DFT results

In experiments on Ga2SeTe2 (defect zincblende, aperiodic 2D vacancy structures, F-43m), the bulk modulus is 38 GPa (powder, 300 K, high-pressure X-ray diffraction in diamond anvil cell). We ran PBEsol on Ga2SeTe2 (Cc) and found that its compression modulus is 27 GPa.
When neutral tungsten on the tellurium site in a sheet of WSTe (48 atoms per supercell) is calculated with LDA, the net spin magnetic moment per cell is 2 μB and the largest on-site spin moment is 1.179 μB.
When the (110) surface plane of tetragonal B4CO4 (I-4, #82) (4.0-Å-thick slab) is calculated with LDA (remark: doubtful: it includes the strain energy of another functional's geometry), the surface energy per unit area is 1.0 J/m^2.
When the (110) surface plane of cubic VRuCoGa (F-43m, #216) (8.2-Å-thick slab) is calculated with WC, the magnetization M is 0.0 μB per atom.
We ran mBEEF on a neutral titanium vacancy (site 5 of 5) in triclinic Ti5Nb2C6N (P1, #1) (28 atoms per supercell) and found that its mean density of states in a window of roughly ±0.4 eV centred on E_F is 0.222 states/eV per atom.
We ran HSE06 on neutral selenium on the tin site in tetragonal LaSnSe (P4/nmm, #129) (24-atom simulation cell, with respect to the elemental phases) (remark: doubtful: it includes the strain energy of another functional's geometry) and found that its defect formation energy is -1.0 eV.
We ran PBEsol on Sr2Ag3InBi4 (C222) and found that its mean density of states in a window of roughly ±0.4 eV centred on E_F is 0.307 states/eV per atom.
We ran r2SCAN on the (101) surface plane of tetragonal Ca5Pd4Ag (P4/mmm, #123) (10.3-Å-thick slab) and found that its average nearest-neighbor distance is 2.903 angstrom, its geometric slab thickness excluding atomic radii is 9.733 angstrom and its smallest interatomic separation is 2.793 angstrom.
We ran rev-vdW-DF2 on a 2D slab of monoclinic SnWMoS6 (Cm, #8) (thickness 1 layer) and found that its hole eff. mass (directional harmonic avg.) is 0.477 m0.
When tetragonal RbMgAs (P4/nmm, #129) is calculated with r2SCAN, the atomic volume is 29 Å3/atom.
When trigonal Au6GeBi2 (P-3m1, #164) is calculated with PBEsol (remark: without LO-TO splitting), the top zone-centre optical mode is 196 cm-1.
In the lab, CrN (Fm-3m) shows an ordered moment of 2.4 μB (for Cr, in the orthorhombic phase below the Néel point, by neutron diffraction). When B1 CrN is calculated with OFR2 (remark: not the ground state), the mean density of states in a window of roughly ±0.4 eV centred on E_F is 0.782 states/eV per atom, the spin polarisation near the Fermi level is 66.51 % and the largest on-site spin moment is 2.435 μB.